* MgCd2P2 (space group P-3m1): r2SCAN+rVV10 cell volume per atom 20.3 Å^3/atom
* Cr4Al3B4 (space group Immm): DFT (r2SCAN) cell volume per atom 9.8 Å^3/atom
* CuCs2SbSe4 (space group Fddd): DFT (r2SCAN) cell volume per atom 35.1 Å^3/atom
* body-centered tetragonal zinc monoxide: DFT (r2SCAN) cell volume per atom 12.3 Å^3/atom [lab value: ZnO (P63mc): volume = 11.90 Å³/atom (298 K, diffraction)]
* Mg3LaSb5Se6S6 (space group Cm): DFT (r2SCAN) cell volume per atom 27.5 Å^3/atom
* Na2SnSCl2 (space group Imm2): r2SCAN+rVV10 cell volume per atom 23.5 Å^3/atom
* ZrSnO4 (space group Cmmm): DFT (r2SCAN) cell volume per atom 12.5 Å^3/atom
* Sn4Pa (space group P4/mmm): DFT (r2SCAN) cell volume per atom 25.9 Å^3/atom
* PtNi8 (space group Immm): DFT (r2SCAN) cell volume per atom 11.2 Å^3/atom
* HgBiBaKO6 (space group I-4m2): DFT (r2SCAN) cell volume per atom 15.4 Å^3/atom
* CsTlNi2Cr3O12 (space group P213): r2SCAN+U cell volume per atom 14.6 Å^3/atom
* ZnS (space group P42/mnm): hybrid DFT (HSE06) cell volume per atom 21.0 Å^3/atom [lab value: ZnS (10-layer polytype, P63mc): volume = 19.76 Å³/atom (diffraction)]
* Al2PtSc (space group Cmcm): DFT (r2SCAN) cell volume per atom 17.3 Å^3/atom
* defect pyrochlore thallium metaniobate: r2SCANh cell volume per atom 15.1 Å^3/atom
* AuCsSi2Cl6 (space group Pa-3): DFT (r2SCAN) cell volume per atom 30.2 Å^3/atom
* TaSc2C2N (space group P-3m1): DFT (r2SCAN) cell volume per atom 11.6 Å^3/atom